| Crystal | Symmetry | System | Functional | Remark | Highest Γ-point phonon frequency [cm-1] | expt. |
|---|---|---|---|---|---|---|
| RbMgSbI6 | P312, trigonal | pressure: 2 GPa | BEEF-vdW | without LO-TO splitting | 228 | - |
| Hg2Zn2Se3Te | Cm, monoclinic | (001) biaxial strain, ε = +2.4% | r2SCAN meta-GGA | without LO-TO splitting | 200 | - |
| Mg2In3AlO8 | R-3m | - | DFT (PBEsol) | without LO-TO splitting | 620 | - |
| Ge3C | R-3m, rhombohedral | using the Si3C cell parameters | PET-OMat-S (machine-learned potential) | without LO-TO splitting | 759 | - |
| Cu2InAlSe4 | I-4, tetragonal | (001) biaxial strain, ε = +0.75% | HSE06 hybrid DFT | without LO-TO splitting | 348 | - |
| SnGe7 | P3m1, trigonal | - | r2SCAN meta-GGA | without LO-TO splitting | 285 | Ge0.875Sn0.125 (alloy, diamond cubic, biaxially strained, Fd-3m): highest zone-centre phonon 295 cm⁻¹ (film, 125 K, Raman spectroscopy) |
| La3YO8 | Cm, monoclinic | using the YLu3O8 cell parameters | DFT (PBEsol) | without LO-TO splitting | 1080 | - |
| In4GaPAs4 | Imm2, orthorhombic | -2.4% [010] uniaxial strain | PET-OMat-S (machine-learned potential) | without LO-TO splitting | 304 | - |
| Pb2Cd2S3Te | R3m | - | DFT (PBEsol) | without LO-TO splitting | 277 | - |
| BAl2P2As | I-4m2, tetragonal | - | PET-OMAD-S (machine-learned potential) | without LO-TO splitting | 629 | - |
| C2H2O4 | P21/c | at 2 GPa | r2SCAN+D3(BJ) | without LO-TO splitting | 2814 | - |
| BaCa2Br6 | P-31m, trigonal | uniaxially strained by +2.4% along [0001], zero transverse strain | HSE06 hybrid DFT | without LO-TO splitting | 202 | - |